DFT results

When Ni₃CoFe₂ [P2/m, No. 10] is calculated with HSE (remark: doubtful: the cell isn't fully relaxed), the theoretical band gap is 0.00 eV.

We ran PET-OMAD-S (machine-learned potential) on AlIn₃As₂Sb₂ [P3m1, No. 156] (uniaxial strain ∥ [0001]: -1%) and found that its energy relative to the unstrained cell is 0.808 meV/atom and its uniaxial stress, positive in tension is -0.851 GPa.

We ran HISS on Mo₄SiCN₂ [Pmm2, No. 25] and found that its density of states within about 0.2 eV of the Fermi level is 0.290 states/eV per atom.

When Ni2GeSi [Pmn21] is calculated with AM05, the density of states within about 0.4 eV of the Fermi level is 0.286 states/eV per atom.

When BiSbTi4O11 [Cm] is calculated with HSE, the formation energy is -2.60 eV/atom.

When AlCuY₂ [Fm3̄m, No. 225] is calculated with MS0, the formation energy is -0.33 eV/atom.

We ran GGA-PBEsol on PdAs2 [Pnnm] and found that its volume is 18.5 Å³/atom. In the lab, PdAs2 (Pa-3) shows a volume of 17.81 Å³/atom (diffraction).

When Rb₂SCl₆ [Fm3̄m, No. 225] (uniaxial strain ∥ [111]: -0.5%) is calculated with PBEsol+D3(BJ), the theoretical smallest direct gap is 2.218 eV.

We ran MN12-SX on A15 CoV₃ and found that its density of states within about 0.2 eV of the Fermi level is 0.351 states/eV per atom.

When Ag₃MnCa₂Ge₄ [C222, No. 21] is calculated with DFT-LDA, the net magnetic moment is 0.35 μB/atom.

We ran GGA-PBEsol on Ni₂PtGe₃ [P4/mmm, No. 123] and found that its volume is 13.6 Å³/atom.

When KCdTlCl6 [P312] is calculated with DFT-LDA (remark: doubtful: it relaxed to a cell whose proportions differ from the given one's by over 8%), the lowest optical phonon at the zone centre (negative if imaginary) is 35.12 cm⁻¹.